Simulation summary

HSE06 run on hexagonal LuZrCu₂Ga₂ intermetallic (P6̄m2) finished: formation energy = -0.51 eV/atom
GLLB-SC run on MgZn5Se6 (P3m1) finished: calculated direct band gap = 2.509 eV
PET-MAD-S 1.6+D3(BJ) (machine-learned potential) run on monoclinic YFAt₂ (Cm) finished: volume = 29.7 Å³ per atom
SevenNet-0+D3(BJ) (machine-learned potential) run on triclinic Zr₂S₄Br₃Cl (P1) finished: incompressibility = 22 GPa
LDA (VWN) run on VNb2 (Cmmm) finished: electronic DOS in a window of about ±0.2 eV centered on the Fermi energy = 1.676 states/eV per atom
vdW-DF2 run on Cs2TiF6 (Fm-3m) finished: median optical transition energy E_med = 11.34 eV
r²SCAN+rVV10 run on Mg2Sc6O (Fm-3m) finished: electronic DOS in a window of about ±0.2 eV centered on the Fermi energy = 0.930 states/eV per atom
GFN1-xTB (tight binding) run on 3R-MoSSe, biaxial ε∥ = +1.5%, (0001) plane (remark: doubtful: it relaxed to a cell whose proportions differ from the given one's by over 8%) finished: calculated band gap Eg = 0.87 eV; vs measured: MoSSe (P3m1): optical gap = 1.78 eV (film, 1 layer, 0 K, photoluminescence of the neutral exciton)
SCAN+rVV10 run on trigonal rubidium lanthanum scandium sulfide Rb₂LaScS₄ (P3̄m1) finished: CBM effective mass = 0.77 m0
LDA run on tetragonal Fe₅NiGa₂ intermetallic (I4/mmm) (remark: doubtful: it includes the strain energy of another functional's geometry) finished: ΔH_mix relative to Fe₃Ga (Pm3̄m) and Ni₃Ga (Pm3̄m) = 15.36 meV atom⁻¹
HSEsol run on Pt3Pd3Ag3CdIn2 (Cmm2) finished: calculated band gap Eg = 0.00 eV
PBEsol+D3(BJ) run on ZnCd3Sb8 (P1) (remark: doubtful: it includes the strain energy of another functional's geometry) finished: ΔH_mix relative to ZnSb₂ (Pna21) and CdSb₂ (Pna21) = 4.489 meV atom⁻¹